formula, symmetry, method, remark, result, measured
K2NiSe4Ti, C2/c, r2SCAN+rVV10, -, E_f -1.1 eV per atom, -
Cr3N2, R-3c, HSE06, -, calculated energy band gap 0.0 eV, -
EuO6RuTe, P-31c, r²SCAN, -, mean atoms-in-molecules (AIM) basin volume for Eu 17.2 Å^3; mean atoms-in-molecules (AIM) basin volume for Ru 11.5 Å^3; mean atoms-in-molecules (AIM) basin volume for Te 9.0 Å^3; mean atoms-in-molecules (AIM) basin volume for O 14.0 Å^3, -
AlH6LiNa2, R-3, r2SCAN shifted to the HSE06 gap, -, absorption threshold for vertical transitions at α = 1 μm⁻¹ 4.76 eV; calculated onset–gap separation (E_onset − E_gap) 0.71 eV; absorption threshold for vertical transitions at α = 10 μm⁻¹ 5.26 eV; 589 nm absorption coefficient due to k-conserving transitions 0.00 per μm; theoretical maximum power conversion efficiency of a 0.5 μm thick solar cell from direct absorption 0.0 %, -
TiMnIr6, P4/mmm, r²SCAN, -, mean net atomic charge of Ti from Bader analysis 1.64 e; mean net atomic charge of Mn from Bader analysis 1.03 e; mean net atomic charge of Ir from Bader analysis -0.45 e, -
Cs2O3Zn2, C2/m, HSE06, -, calculated energy band gap 3.3 eV, -
Ca2Na3O6Zr, C2/m, r²SCAN, -, product of resistivity and electron mean free path along the least favourable axis 77.2 ×10⁻¹⁶ Ω m²; degree of spin polarization of the current -100 %, -
F2Li2O2V, Cm, r2SCAN+U, -, m_e* 20.00 m_e, -
C4H10N2, P21/c, r2SCAN+rVV10, -, electron density-of-states effective mass 6.5 m_e; effective DOS N_c (T = 300 K) 4.2e+20 cm^-3; spacing of the two lowest CBs 0.44 eV; m_h* 4.2 m_e; hole DOS effective mass 6.4 m_e; effective valence band density of states (300 K) 4.1e+20 cm^-3, -
holmium oxychloride (HoOCl), P4/nmm, r2SCAN shifted to the HSE06 gap, 4f levels left out, absorption threshold for vertical transitions at α = 1 μm⁻¹ 7.15 eV; calculated onset–gap separation (E_onset − E_gap) 0.57 eV; absorption threshold for vertical transitions at α = 10 μm⁻¹ 7.36 eV; 589 nm absorption coefficient due to k-conserving transitions 0.00 per μm; theoretical maximum power conversion efficiency of a 0.5 μm thick solar cell from direct absorption 0.0 %, -
K3NaO8Os2, P-3m1, r²SCAN, -, cohesive energy including spin-orbit coupling 4.50 eV per atom, -
ordered Rb0.5K1.5O, P-4m2, r²SCAN, -, mean atomic volume 23 Å^3/atom, -
Sr2HoBiO6, P21/c, r²SCAN, -, E_f -2.7 eV per atom, -
GaNaO6Si2 clinopyroxene, -, r²SCAN, -, "rate of change of the band gap with pressure 63.7 meV/GPa; calculated bandgap volume deformation potential α_V -8.05 eV; calculated direct band gap deformation potential ∂E_g,dir/∂ln V -9.44 eV; modulus of hydrostatic compression 126 GPa", "bulk modulus 122 GPa (clinopyroxene, 300 K)"
MgRh2V, Fm-3m, r²SCAN, -, minimum magnesium–rhodium bond distance d_min 2.63 Å; minimum vanadium–rhodium bond distance d_min 2.63 Å, -
AgAu6Ga, P4/mmm, r²SCAN, -, mean atomic volume 17 Å^3/atom, -
F3FrZn, Pm-3m, r²SCAN, -, E_f -2.7 eV per atom, -
CCrFe2Sn, C2/m, r²SCAN, -, E_f 0.1 eV per atom, -
Cu3Ga4ScY2, P-4m2, r²SCAN, -, interband ε_2 at 3 eV 10; interband ε_2 at 5 eV 8.0, -
La2Sc4Ge3O2, I4/mmm, r²SCAN, -, ħω_p 1.94 eV; RMS Fermi velocity 3.14 ×10⁵ m/s; ρλ 43.2 ×10⁻¹⁶ Ω m²; lowest Drude plasma frequency 1.28 eV; plasma frequency along the direction where it is highest 2.20 eV; product of bulk resistivity and mean free path (ρ_0λ) along the optimal axis 34.8 ×10⁻¹⁶ Ω m², -
Y2AgSi2, C2/m, r²SCAN, -, E_f -0.7 eV per atom, -
Ga5MgZn2, Immm, r²SCAN, -, ħω_p 6.56 eV; RMS Fermi velocity 10.2 ×10⁵ m/s; ρλ 12.4 ×10⁻¹⁶ Ω m²; lowest Drude plasma frequency 5.97 eV; plasma frequency along the direction where it is highest 7.09 eV; product of bulk resistivity and mean free path (ρ_0λ) along the optimal axis 11.4 ×10⁻¹⁶ Ω m², -
AgGa6Zn8, R-3, r²SCAN, -, ħω_p 6.05 eV; RMS Fermi velocity 8.75 ×10⁵ m/s; ρλ 12.7 ×10⁻¹⁶ Ω m²; lowest Drude plasma frequency 5.98 eV; plasma frequency along the direction where it is highest 6.18 eV; product of bulk resistivity and mean free path (ρ_0λ) along the optimal axis 12.0 ×10⁻¹⁶ Ω m², -
C11H19NO4, P1, r2SCAN+rVV10, -, electron effective mass along a direction 16° from [100] 2.3 m_e; m_e* at 21° from the (010) plane normal 7.2 m_e, -